Simulation summary

- FeIr2Al4 [#139]: DFT-r2SCAN atomic volume 14 Å3/atom
- WMn2Ge [#123]: DFT-r2SCAN (remark: doubtful: two programs disagree under PBEsol) RI at 589 nm 4.902, 589 nm extinction coefficient 4.201
- C15 ZrCo2 [Fd-3m], +1.5% biaxial strain in the (001) plane: HSE12 atomic volume 13 Å3/atom [experimental value: unstrained ZrCo2 (Fd-3m): volume 13.89 Å³/atom (diffraction)]
- VW3Se7Te [#156]: PBEsol+DMFT largest long-lived d-shell local moment in the paramagnetic state 0.678 Bohr magnetons, maximum short-time (τ = 0) d-shell moment 1.945 Bohr magnetons, m*/m_band 1.631